1. chalcopyrite CuInTe₂: LDA (remark: doubtful: the gap is so narrow that the bands may be crossed or inverted) computed band gap 0.04 eV [measured: band gap = 0.96 eV (chalcopyrite, 300 K)]
2. hexagonal close-packed Mg, +1.5% biaxial strain in the (10-10) plane: GGA-PBE computed band gap 0.00 eV [measured: unstrained Mg (hex, P63/mmc): band gap = 0 eV (a metal, no gap)]
3. 2H-ZnS, at 5 GPa: HSE06@PBE computed band gap 3.76 eV [measured: ZnS (2H, P63mc) at ambient pressure: band gap = 3.91 eV (2 K, gap at Gamma)]
4. Ga₂YN₃ [P3m1, No. 156]: GW (G₀W₀@PBE) computed band gap 2.10 eV
5. zinc blende AlAs, -0.8% biaxial strain in the (111) plane: HSE03 computed band gap 1.89 eV [measured: unstrained AlAs (F-43m): band gap = 2.17 eV (300 K)]
6. GaBP₂ [P3m1, No. 156], -2% biaxial strain in the (0001) plane: GGA-PBE (remark: doubtful: so small a gap may close between the k-points) computed band gap 0.07 eV
7. CsCl-type CsBr [Pm3̄m, No. 221]: LAK computed band gap 5.26 eV [measured: band gap = 7.3 eV (CsCl type, mostly low-temperature values)]
8. YTaS₄ [P2/c, No. 13]: GGA-PBEsol computed band gap 0.92 eV
9. clausthalite (PbSe): LAK computed band gap 1.18 eV [measured: band gap = 0.27 eV (powder, diffuse reflectance)]
10. AlBP2 [R3m], +0.8% uniaxial strain along [0001]: HSE06@PBE computed band gap 1.14 eV
11. NaCl-type ScSe: r²SCAN+rVV10 computed band gap 0.00 eV
12. zinc blende BP, at 5 GPa: GW (G₀W₀@PBE) computed band gap 1.88 eV [measured: BP (F-43m) at ambient pressure: band gap = 2.0 eV (298 K)]
13. CsCl-type CoAl, +2% uniaxial strain along [001], other dimensions held: GGA-PBEsol computed band gap 0.00 eV [measured: unstrained CoAl (Pm-3m): band gap = 0 eV (metallic, no gap)]
14. half-Heusler LiZnAs [F-43m], at 8 GPa: PBEsol+D3 computed band gap 1.00 eV [measured: LiZnAs (F-43m) at ambient pressure: band gap = 1.51 eV]
15. hcp Os: GGA-PBEsol computed band gap 0.00 eV [measured: band gap = 0 eV (a metal, no gap)]
16. FeSi-type RuSi: GGA-PBEsol computed band gap 0.23 eV [measured: band gap = 0.26 eV (electrical transport)]
17. F₂Pb [Fm3̄m, No. 225]: HSE06 computed band gap 5.75 eV [measured: band gap = 5.84 eV (298 K, reflectance)]
18. alpha-GeTe [R3m], +3% biaxial strain in the (11-20) plane: PBE0@PBE computed band gap 0.91 eV [measured: unstrained GeTe (R3m): optical gap = 0.5 eV]
19. B2 MoW [Pm3̄m, No. 221]: GGA-PBE computed band gap 0.00 eV
20. CaAgTeF [P4/nmm]: HSE06@PBE computed band gap 2.30 eV
21. antifluorite Rb₂Se: GGA-PBEsol computed band gap 1.81 eV
22. rock-salt LiCl [Fm-3m], at 4 GPa: HSE03 computed band gap 8.00 eV [measured: LiCl (rock-salt, Fm-3m) at ambient pressure: band gap = 9.5 eV (approximate)]
23. Pd₂In₃ [P3̄m1, No. 164]: WC computed band gap 0.00 eV
24. zinc blende CuBr, at 1 GPa: GW (G₀W₀@PBE) computed band gap 1.34 eV [measured: CuBr (F-43m) at ambient pressure: band gap = 2.94 eV (298 K)]